According to PET-MAD-S 1.6+D3(BJ) (machine-learned potential), Zn$_3$Cd$_2$MgS$_6$ (P3m1) (P3m1 ordered phase, 21% dissimilar pairs) has a mean atomic volume of 21.6 A^3/atom.
At the r2SCAN level, CuLa$_2$N$_3$ (Immm) (biaxially strained by +2.4% in the (100) plane, cell otherwise fixed) (remark: doubtful) shows a net magnetic moment μ of 0.06 μ_B/atom.
According to PET-OMAD-S (machine-learned potential), AuCuPd$_4$ (C2/m) has a frequency of the lowest Γ-point optical mode (negative values denote imaginary frequencies) of 103.8 cm^-1.
According to PBEsol, TlNa$_2$AsO$_4$ (I-42m) (at the lattice parameters of Na$_2$TlPO$_4$) has an electron effective mass of 0.71 m_0.
According to r2SCAN, In₅GaAlN₇ (R3m) (uniaxially strained by -1% along [0001]) has a lattice parameter a of 3.197 Å, a length of lattice vector c of 54.55 Å, a density ρ of 7.930 g/cm³, a mean nearest-neighbour distance of 2.235 Å, a minimum distance from In to its nearest neighbors of 2.290 Å and a maximum distance from In to its first-shell neighbors of 2.319 Å.
At the vdW-DF3-opt2 level, HgKF$_3$ (Pm-3m) shows an isotropic shear modulus μ (Hill approximation) of 12.23 GPa, a VRH Young's modulus of 34.23 GPa, a C$_{11}$ of 98.21 GPa, a C$_{12}$ of 36.28 GPa and a C$_{44}$ of 5.80 GPa.
At the PBEsol level, La3Ga (P4/mmm) shows a mean atomic volume of 29.9 A^3/atom.
According to r2SCAN, V$_3$Mn$_5$ (Cmmm) (remark: doubtful) has a density ρ of 6.330 g/cm³, a mean nearest-neighbour distance of 2.604 Å, a lattice parameter a of 6.167 Å, a cell length b of 8.530 Å, a length of lattice vector c of 4.264 Å and an average Mn-site bond length (first coordination sphere) of 2.730 Å.
According to HSE06+D3, C$_6$H$_6$INO (P2$_1$) (pressurized to 0.5 GPa) has a maximum distance from C to its first-shell neighbors of 1.501 Å and a ΔV/V$_0$ of -4.450 %.
At the MS1 level, PdOsHf$_2$P$_2$ (P-4m2) shows an electronic density of states near the Fermi level (within about 0.2 eV) of 0.017 states/eV per atom.
According to HSE06, a two-dimensional crystal of MoTaS$_2$Se$_2$ (uniaxially strained by +4% along a shortest lattice vector, transverse dimensions unchanged) (remark: doubtful) has a work function of 6.08 eV.
At the HSE06 level, Hf3TiBi2As2 (P-6m2) (remark: doubtful: it includes the strain energy of another functional's geometry) shows a total-energy difference E − E(ordered P3m1) of 1.628 meV per atom.
According to PBEsol, InAg$_2$SbSe$_4$ (I-4m2) ((001)-plane biaxial strain: -1%) has a mean atomic volume of 21.9 A^3/atom.
At the MACE-MPA-0 (machine-learned potential) level, PbCuLiK$_2$O$_4$ (Cm) shows a frequency of the lowest Γ-point optical mode (negative values denote imaginary frequencies) of 49.85 cm^-1.
At the r2SCAN level, D019 Ir$_3$W (P6$_3$/mmc) ((11-20)-plane biaxial strain: -0.8%) shows a mean atomic volume of 14.4 A^3/atom. When unstrained Ir3W (P63/mmc) is measured, the volume is 14.35 Å³/atom (diffraction).
According to GFN1-xTB (tight binding), zincblende beryllium telluride ((111)-plane biaxial strain: -0.8%) has an E$_{strained}$ − E$_{unstrained}$ of 1.806 meV per atom and an avg. in-plane stress (+ = tension) of -1.727 GPa.
At the MACE-MPA-0 (machine-learned potential) level, AgZrGe (P4/nmm) shows a compression modulus of 123 GPa.
According to r²SCAN+rVV10, SnCoCuS$_4$ (Imma) has an electron effective mass of 0.64 m_0.
At the r2SCAN level, Cu$_2$SiSe$_3$ (P2$_1$/c) ((001)-plane biaxial strain: +1.5%) (remark: doubtful: the k-points may have missed a band edge, or a crossing of bands) shows a calculated E$_{gap}$ of 1.18 eV.
According to PBEsol, VNi8 (I4/mmm) has a net magnetic moment μ of 0.15 μ_B/atom.
At the r2SCAN level, Hg$_3$AgNb$_6$ (Amm2) shows a Debye temperature from elastic constants of 257.9 K.
According to PBEsol+D3, C$_9$H$_5$N (P-1) (pressurized to 1.5 GPa) has a calculated E$_{gap}$ of 2.40 eV.
According to r2SCAN, Sn2CdHgTe4 (P2/m) has a density ρ of 7.227 g/cm³, a mean nearest-neighbour distance of 3.101 Å, a lattice parameter a of 7.478 Å, a cell length b of 4.334 Å, a length of lattice vector c of 7.520 Å and an interaxial angle β in the conventional cell of 90.07 deg.
At the r2SCAN level, Nb$_4$Cr (C2/m) shows an average distance from the Cr site to its 14 nearest neighbors of 2.952 Å.
According to PBEsol, TaRhCoZn (F-43m) (remark: without LO-TO splitting) has a highest-frequency Γ mode without LO–TO splitting of 217 cm^-1.
According to PET-OMat-S (machine-learned potential), MnNi2Al4 (R-3m) has a C$_{44}$ of 72.07 GPa, a ν (Hill average) of 0.247, a longitudinal wave velocity of the polycrystalline aggregate of 6.729 km/s, a transverse elastic wave velocity in the polycrystal of 3.900 km/s and a Debye temperature from elastic constants of 541.1 K.
According to AM05, Al$_2$ZnPt$_5$ (Cmmm) (remark: doubtful: it includes the strain energy of another functional's geometry) has an E$_{form}$ of -0.80 eV/atom.
At the r2SCAN level, Ag$_2$CsP (I4$_1$/amd) shows a density ρ of 4.296 g/cm³, a mean nearest-neighbour distance of 2.695 Å, a lattice parameter a of 8.488 Å, a length of lattice vector c of 8.147 Å and an average distance from the Ag site to its 2 nearest neighbors of 2.354 Å.
At the PBEsol level, GaCaF$_5$ (C2/m) (remark: doubtful: it relaxed to a cell whose proportions differ from the given one's by over 8%) shows a hole effective mass (harmonic mean over directions) of 6.534 m_0.
According to r2SCAN, LiNbFeSn (F-43m) (+1% biaxial strain in the (001) plane) has an E$_{strained}$ − E$_{unstrained}$ of 2.391 meV per atom and an avg. in-plane stress (+ = tension) of 2.807 GPa.
According to PET-OMat-S (machine-learned potential), Ga2AlP3 (Cm) (Cm order with 44% unlike pairs) has an E$_{form}$ of -0.48 eV/atom.
According to HSE06, Mo$_3$W$_2$Al$_4$ (P-3m1) (remark: doubtful: it includes the strain energy of another functional's geometry) has an E$_{form}$ of 0.09 eV/atom.